Calculated properties

Compound; Symmetry; Functional; Enthalpy of formation [eV/atom]; observed
SiO2; P6/mmm; hybrid DFT (HSE06); -2.91; SiO2 (P3221): formation enthalpy -3.146 eV/atom (298.15 K, CODATA key value)
LiSi(CN2)N; P3m1; hybrid DFT (HSE06); -0.51; -
Lu2Se2ClF; Cmcm; r²SCAN+D4; -2.71; -
NaGe3TaO9; P-6c2; r²SCAN+rVV10; -2.17; -
Mg7H12F2; Cm; hybrid DFT (HSE06); -0.67; -
VSbO4; Cc; DFT (r2SCAN); -2.05; -
YTe2; P4/nmm; DFT (r2SCAN); -1.34; -
tetragonal BiOBr; P4/nmm; HSE06+D3; -1.17; formation enthalpy -297 kJ/mol
LiMgF3; Cmcm; DFT (r2SCAN); -3.49; -
CsZr2(PO4)3; R-3c; r²SCAN+rVV10; -3.00; -
Li3CaHg2; P6/mmm; DFT (PBEsol); -0.38; -
KRhSeS; P3m1; DFT (PBE); -0.73; -
Sc3MgO; Pm-3m; DFT (r2SCAN); -1.32; -
Na3In4Te8; P422; r²SCAN+rVV10; -0.60; -
LaI5; P21/m; r²SCAN+rVV10; -1.18; -
AgCuZnO4; Imma; DFT (r2SCAN); -0.64; -
Sr2CoSbO6; I4/mmm; r²SCAN+U; -2.28; -
Ir3S8; R-3; DFT (r2SCAN); -0.44; -
KYGeS4; P21; DFT (r2SCAN); -1.46; -
Cu4TiS4; P-43m; DFT (r2SCAN); -0.72; -
NaCaBiSeS2; Imm2; r²SCAN+rVV10; -1.38; -
NaRuAlH6; F-43m; DFT (r2SCAN); -0.15; -
ThPt2Si2; I4/mmm; DFT (r2SCAN); -1.08; -
LuRe2Si2; I4/mmm; DFT (r2SCAN); -0.46; -
CsSiCl3; R3m; r²SCAN+rVV10; -1.52; -
K2Ge4O7; R-3m; DFT (r2SCAN); -1.75; -
Zr3OsGa5; P-62m; DFT (PBEsol); -0.60; -
Bi2PoTe2; P-3m1; r²SCAN+D4; -0.21; -
CaMgBeN2; C2/m; DFT (r2SCAN); -0.99; -
Nb2B2C; R-3m; r²SCAN+rVV10; -0.72; -
SrY2Se4; P2/m; r²SCAN+rVV10; -2.24; -
SnS; P63mc; r²SCAN+rVV10; -0.42; SnS (Pnma): formation enthalpy -100 kJ/mol (298 K)